First-principles data

- Sr2ScNbO6 (P21/c), Cl substituting for O (site 2 of 3), 1 in 24: DFT-r2SCAN (remark: doubtful: the cells may differ in a second way, such as a distortion that only some of them made, so their differences needn't come from the stated change) lattice parameter a 5.792 Å, lattice parameter b 5.774 Å, c 9.966 Å, average of the 2 shortest interatomic distances from the doping site 2.428 Å, volume change per atom 2.883 %
- Ba2Mg6Ga3 (P31m), Si substituting for Ga, 1 in 9: DFT-r2SCAN lattice parameter a 8.639 Å, c 4.651 Å, average of the 5 shortest interatomic distances from the doping site 2.798 Å, volume change per atom -0.779 %
- Sr2ZnAl3 (Cm), Ba substituting for Sr (site 2 of 2), 1 in 8: DFT-r2SCAN lattice parameter a 11.17 Å, lattice parameter b 4.740 Å, c 7.938 Å, average of the 16 shortest interatomic distances from the doping site 3.588 Å, volume change per atom 1.268 %
- monoclinic Hf2N6TiZr3 (C2/m), Sc_Hf defect, site fraction 1/6: DFT-r2SCAN lattice parameter a 5.515 Å, lattice parameter b 9.567 Å, c 5.544 Å, average of the 6 shortest interatomic distances from the doping site 2.238 Å, volume change per atom -0.193 %
- cubic perovskite KO3Ta, As_Ta defect, doped with 25% arsenic: DFT-r2SCAN lattice parameter a 3.931 Å, average of the 6 shortest interatomic distances from the doping site 1.892 Å, volume change per atom -4.819 %
- tetragonal Ga4GeSb2Se (I-42m), S_Sb defect, site fraction 1/10: DFT-r2SCAN lattice parameter a 5.924 Å, c 11.91 Å, average of the 4 shortest interatomic distances from the doping site 2.500 Å, volume change per atom -0.719 %
- cubic AlMo2Ti (F-43m): DFT-r2SCAN lattice parameter a 6.283 Å, mass density 7.143 g/cm^3, average nearest-neighbor distance 2.721 Å, shortest interatomic distance 2.721 Å
- monoclinic Ge8Si3Sn3 (Cm), Al_Ge defect (site 5 of 8), site fraction 1/16: DFT-r2SCAN lattice parameter a 13.65 Å, lattice parameter b 4.075 Å, c 12.42 Å, average of the 4 shortest interatomic distances from the doping site 2.486 Å, volume change per atom 0.137 %
- cubic AlCo2Fe (Fm-3m), As_Al defect, site fraction 1/8: DFT-PBEsol lattice parameter a 5.634 Å, average of the 8 shortest interatomic distances from the doping site 2.410 Å, volume change per atom 0.405 %
- triclinic FeO5PZn (P-1): DFT-PBEsol lattice parameter a 5.455 Å, lattice parameter b 5.459 Å, c 6.888 Å
- orthorhombic GeSc (Cmcm): DFT-r2SCAN lattice parameter a 4.005 Å, lattice parameter b 10.09 Å, c 3.773 Å; vs experimental value: a = 4.007, b = 10.06, c = 3.762 Å (powder, diffraction, on the paper's own axes)
- tetragonal Ag3AlGa2Se6 (I-4), Hg_Ga defect (site 2 of 3), site fraction 1/4: DFT-r2SCAN lattice parameter a 5.995 Å, c 33.74 Å, average of the 4 shortest interatomic distances from the doping site 2.650 Å, volume change per atom 1.921 %
- tetragonal CoFe4Ni15 (P4/mmm), Mn_Fe defect (site 2 of 2), doped with 25% manganese: DFT-r2SCAN lattice parameter a 3.510 Å, average of the 12 shortest interatomic distances from the doping site 2.510 Å, volume change per atom 0.657 %
- tetragonal CuNi5Te8 (I-4m2), Mg_Ni defect (4-fold site), site fraction 1/10: DFT-r2SCAN lattice parameter a 7.663 Å, c 10.93 Å, average of the 4 shortest interatomic distances from the doping site 2.713 Å, volume change per atom 3.922 %
- B20 AlPd, Ni_Al defect, site fraction 1/16: DFT-r2SCAN lattice parameter a 4.856 Å, average of the 7 shortest interatomic distances from the doping site 2.639 Å, volume change per atom -0.534 %
- monoclinic CdMg3O8Zn4 (C2), In_Zn defect (site 1 of 3), site fraction 1/8: DFT-r2SCAN lattice parameter a 7.831 Å, lattice parameter b 8.062 Å, c 6.670 Å, average of the 4 shortest interatomic distances from the doping site 2.094 Å, volume change per atom 2.607 %
- orthorhombic CRh2RuY (Cmmm), Ir_Rh defect, site fraction 1/12: DFT-r2SCAN lattice parameter a 5.881 Å, lattice parameter b 5.890 Å, c 4.116 Å, average of the 2 shortest interatomic distances from the doping site 2.092 Å, volume change per atom 0.103 %
- tetragonal AgCuGeHgSe4 (I-4): DFT-r2SCAN lattice parameter a 5.918 Å, c 11.34 Å
- beta-LaS3Yb, Ca_La defect, site fraction 1/6: DFT-r2SCAN lattice parameter a 3.981 Å, lattice parameter b 13.05 Å, c 9.317 Å, average of the 8 shortest interatomic distances from the doping site 3.115 Å, volume change per atom 0.705 %
- cubic Al2Pd (Fm-3m), Mn_Pd defect, site fraction 1/16: DFT-r2SCAN lattice parameter a 5.906 Å, average of the 8 shortest interatomic distances from the doping site 2.573 Å, volume change per atom 0.205 %
- tetragonal Al3Ga4InLa2 (P-4m2), Zn_Ga defect (site 1 of 3), site fraction 1/12: DFT-r2SCAN lattice parameter a 4.491 Å, c 10.57 Å, average of the 4 shortest interatomic distances from the doping site 2.551 Å, volume change per atom -0.559 %
- MnFeCo2Ni4 (P4/mmm): DFT-r2SCAN lattice parameter a 3.550 Å, c 7.063 Å
- monoclinic Cd2Pb2Se5Sn (C2/m): DFT-r2SCAN lattice parameter a 7.301 Å, lattice parameter b 4.215 Å, c 17.30 Å
- monoclinic AlLaTe2 (Pm): DFT-r2SCAN lattice parameter a 4.519 Å, lattice parameter b 4.423 Å, c 6.360 Å